Simulation summary

* FeVO4 [Cc]: r2SCANh computed E_gap 2.53 eV [experimental value: FeVO4 (phase I, P-1): band gap 2.1 eV]
* (111)-oriented ZrNbFe4Sn2 surface [P4/mmm]: r2SCAN+rVV10 surface energy γ 2.05 J/m2
* TaMnSi2 [Immm]: DFT-r2SCAN average volume per atom 13.3 Å³ per atom
* Ag4CdFe2SnO8 [P1]: DFT-r2SCAN spin-spiral energy gain over the lowest collinear state 0.0 meV per magnetic atom, share of the cost of twisting the spins removed by exchange frustration 10 %, spin-spiral turn angle between the closest neighbors that turn, measured from collinear alignment 0.00 degrees, twist rate of the spin spiral 0 ° per nm
* (0001)-oriented BaIn2Ge6As2 surface [R-3m]: DFT-r2SCAN surface energy γ 0.86 J/m2
* YGe3N5 [P212121]: DFT-r2SCAN computed E_gap 2.45 eV
* NiAu2As2 [P21/c]: r2SCAN+rVV10 net magnetization 0.00 μB per atom
* RbF [Pm-3m]: DFT-r2SCAN average volume per atom 19.2 Å³ per atom [experimental value: RbF (Fm-3m): volume 22.43 Å³/atom (diffraction)]
* CuTiTaO5 [C2/m]: DFT-HSE06 computed minimum direct band gap 2.60 eV
* Nb3As4 [P63/mmc]: r2SCAN+rVV10 average volume per atom 18.5 Å³ per atom
* ZrO(C2O4) [P-1]: r2SCAN+rVV10 net magnetization 0.00 μB per atom
* MnPdGe2 [P21/m]: DFT-r2SCAN D_calc 7.90 g/cm^3, formation energy ΔE_cp relative to the most competing phases 33 meV per atom, cohesive energy of the solid 4.04 eV atom⁻¹, DOS at E_F 0.28 per eV per atom